DFT results

Calculations on Sb2Sc2Se3Te3 (R3m) with rev-vdW-DF2 yield a theoretical bandgap energy of 0.28 eV.

Calculations on cubic Ba₂PbUO₆ (Fm-3m, #225) with HSE06 yield a theoretical bandgap energy of 2.53 eV.

In the lab, GaTe0.5Se0.5 (alloy, monoclinic, C2/m) shows a band gap of 1.8 eV (nanostructure, photoluminescence). Calculations on orthorhombic Ga₂TeSe (Ima2, #46) ((001) plane strained biaxially by +3%, remaining dimensions unchanged) with HSE06 yield a theoretical bandgap energy of 0.72 eV.

With mBJ, we obtain for Cs3RhF6 (C2/m) a theoretical bandgap energy of 3.92 eV.

Calculations on C20H14S2 (P21/c) (at 2 GPa) with HSE06+D3 yield a theoretical bandgap energy of 1.59 eV.

With SCAN0, we obtain for cubic BaSrLuFeO₆ (F-43m, #216) a theoretical bandgap energy of 2.53 eV.

Calculations on cubic Yb₃PbC (Pm-3m, #221) with PBEsol (remark: 4f levels left out) yield a theoretical bandgap energy of 0.00 eV.

Calculations on PdCu4 (P42/m) with r2SCAN+rVV10 yield a theoretical bandgap energy of 0.00 eV.

With PBEsol+DMFT, we obtain for monoclinic WMo₃P₆Sb₂ (Cm, #8) a theoretical bandgap energy of 0.00 eV.

Calculations on tetragonal Tl₂SeCl₄Br₂ (I4/mmm, #139) ((001) plane strained biaxially by +3%, remaining dimensions unchanged) with PBEsol yield a theoretical bandgap energy of 2.02 eV.

Calculations on trigonal carbon ditelluride (P-3m1, #164) with r2SCAN+rVV10 yield a theoretical bandgap energy of 0.00 eV.

With HISS, we obtain for hexagonal ScAgZn₄ (P6₃mc, #186) a theoretical bandgap energy of 0.00 eV.

With v2-sregTM, we obtain for rhombohedral SnGeN₂ (R-3m, #166) a theoretical bandgap energy of 0.00 eV.

With HSEsol, we obtain for D022 vanadium trialuminide (I4/mmm, #139) (under biaxial strain of -1% in the (110) plane) a theoretical bandgap energy of 0.00 eV.

Calculations on Ag2BiAlSe4 (C2/m) with HSE06 yield a theoretical bandgap energy of 0.49 eV.

Calculations on tetragonal RuPt₆Ni (P4/mmm, #123) with SOGGA yield a theoretical bandgap energy of 0.00 eV.

In the lab, unstrained Cu2HgGeS4 (high-temperature orthorhombic, Pmn21) shows a band gap of 1.6 eV. With HSE12+SOC, we obtain for stannite Cu₂HgGeS₄ (I-42m, #121) (under biaxial strain of +2% in the (100) plane) a theoretical bandgap energy of 1.56 eV.

Calculations on trigonal La₃YLu₂O₉ (P3m1, #156) (under uniaxial strain of +1% in the [0001] direction) with r2SCAN yield a theoretical bandgap energy of 4.12 eV.

With N12-SX, we obtain for tetragonal NaCuBi₂O₂S₂ (P-4m2, #115) a theoretical bandgap energy of 1.78 eV.

Calculations on rhombohedral Zn₂Ga₃AlO₈ (R-3m, #166) (+1.8% shear deformation between [1-100] and [0001]) with LDA yield a theoretical bandgap energy of 2.76 eV.

With vdW-DF-cx, we obtain for rhombohedral CsBrF₂ (R-3m, #166) a theoretical bandgap energy of 2.88 eV.

Calculations on monoclinic Al₂W₂O₇ (C2/m, #12) (under 5 GPa pressure) with OFR2 yield a theoretical bandgap energy of 0.00 eV.

With HSE06, we obtain for monoclinic Ag₃HfBr₇ (Cm, #8) a theoretical bandgap energy of 3.55 eV.

With HSE06, we obtain for trigonal YSc₄AlN₆ (P3m1, #156) a theoretical bandgap energy of 1.07 eV.